| Compound | Space group | System | Method | Computed band gap [eV] | measured |
|---|---|---|---|---|---|
| Bi4MoO12W | Cm | - | r²SCAN | 1.92 | Bi4MoO12W (alloy, Pca21): band gap = 2.59 eV (diffuse reflectance) |
| C6Ca3Mg | Pm | - | TASK | 2.08 | - |
| Pt4GaSn | P4/mmm | (101) surface, 10.2 Å film | HSE06 | 0.00 | - |
| (001) KO6ScTi2 surface | C2/c | 8.8 Å thin film | HISS | 5.68 | - |
| InOTi3 | Cmcm | - | PBEsol+DMFT | 0.00 | - |
| (010) CuGe2Hf2 surface | C2/m | 3.8 Å thin film | HSE06 | 0.00 | - |
| Pb6Se2SBr6 | C2/m | - | r²SCANh | 2.23 | - |
| (10-10) PRhTi surface | P-62m | 21.5 Å thin film | HSE06 | 0.00 | - |
| WMo | P4/nmm | (100) surface, 8.9 Å film | HSE06 | 0.00 | - |
| (100) Ag4Al5 surface | I4/mmm | 17.1 Å thin film | MGGAC | 0.00 | - |
| NaRhS2 | P-3m1 | - | r²SCAN | 1.22 | - |
| BaRh2In | - | (10-10) film, about 12 Å thick (on the ordered crystal's own axes), with Cu for the outermost Rh | PBEsol | 0.00 | - |
| CGaV3 | Cmcm | - | HSE06 | 0.00 | - |
| Au2Mg3Zr | Pmc2_1 | - | HSE06 | 0.00 | - |
| MgTe | - | (010) film, about 14 Å thick, with Se for the outermost Te | r²SCAN | 2.67 | - |
| Cu2Sn3 | - | (0001) slab, roughly 13 Å in thickness, outermost Sn sites occupied by In | PBEsol+SOC | 0.00 | - |
| ScTe (scandium monotelluride) | Fm-3m | - | HSE06 | 0.00 | - |
| AgBr4H2Rb | I222 | - | GW (G0W0 from PBEsol) | 4.73 | - |
| ZrVAg | P4/nmm | - | HSE06 | 0.00 | - |
| (110) Lu2O7Zr2 surface | C2/m | 5.4 Å thin film | HISS | 5.57 | - |
| BaAg | Pnma | (010) surface, 7.3 Å film | PBEsol | 0.00 | - |
| (10-11) Mo2TaW2 surface | R-3m | 11.2 Å thin film | r²SCAN+SOC | 0.00 | - |
| F6FeMnSn | C2 | - | PBEsol | 0.00 | - |
| (110) CaIr2Sn2 surface | P4/nmm | 6.5 Å thin film | r²SCAN+rVV10 | 0.00 | - |